Calculated properties

Compound	Space group	System	Functional	Remark	Result	experiment
trigonal GaIn5P6	P3m1	-	DFT-r2SCAN	-	computed largest spacing between adjacent energy levels near the Fermi level 0.723 eV; computed HOMO-LUMO gap 0.723 eV	-
rhombohedral MgPbSeTe	R3m	-	DFT (LDA)	-	computed largest spacing between adjacent energy levels near the Fermi level 0.424 eV; computed HOMO-LUMO gap 0.424 eV	-
wurtzite CdS	P63mc	Br substituting for S, 25% Br	TPSS	-	computed largest spacing between adjacent energy levels near the Fermi level 0.533 eV; computed HOMO-LUMO gap 0.000 eV	undoped CdS (wurtzite, P63mc): band gap 2.41 eV (direct)
monoclinic S6Se4W5	Cm	neutral Se_i, 30-atom cell	DFT-r2SCAN	-	computed largest spacing between adjacent energy levels near the Fermi level 1.000 eV; computed HOMO-LUMO gap 1.000 eV	-
triclinic AgCuNa2O4	P-1	N_O (site 2 of 2), 1 in 12	DFT-PBEsol	-	computed largest spacing between adjacent energy levels near the Fermi level 0.553 eV; computed HOMO-LUMO gap 0.553 eV	-
β-BiI	C2/m	Te substituting for I (site 2 of 2), 1 in 12	optB88-vdW	-	computed largest spacing between adjacent energy levels near the Fermi level 0.451 eV; computed HOMO-LUMO gap 0.000 eV	BiI (C2/m): band gap 0.14 eV (ARPES on cleaved)
orthorhombic Bi2O2S	Fmmm	neutral V_O, 25-atom cell	DFT-PBEsol	-	computed largest spacing between adjacent energy levels near the Fermi level 0.750 eV; computed HOMO-LUMO gap 0.750 eV	-
rhombohedral Al2GaInO6	R3	Si_Al (site 2 of 2), 1 in 8	DFT-PBE	-	computed largest spacing between adjacent energy levels near the Fermi level 2.854 eV; computed HOMO-LUMO gap 0.000 eV	-
InGaZnO4	R3m	neutral O vacancy (next to 1 Ga), under +0.8% of biaxial strain in the (0001) plane (on the ordered crystal's own axes), 28-atom cell	DFT-r2SCAN	doubtful	computed largest spacing between adjacent energy levels near the Fermi level 0.807 eV	undoped InGaZnO4 (R-3m): band gap 3.5 eV (single crystal)
orthorhombic HfS4Sn	Imma	-	DFT-PBEsol	-	computed largest spacing between adjacent energy levels near the Fermi level 0.339 eV; computed HOMO-LUMO gap 0.339 eV	-
MgO	-	Cl_O, 1 in 16	DFT (LDA)	-	computed largest spacing between adjacent energy levels near the Fermi level 4.127 eV; computed HOMO-LUMO gap 0.000 eV	undoped MgO (magnesia, Fm-3m): band gap 7.8 eV
trigonal Al3As2P	P3m1	Ge_Al (next to 3 As and 1 P), 1 in 12	SCAN	-	computed largest spacing between adjacent energy levels near the Fermi level 1.015 eV; computed HOMO-LUMO gap 0.000 eV	-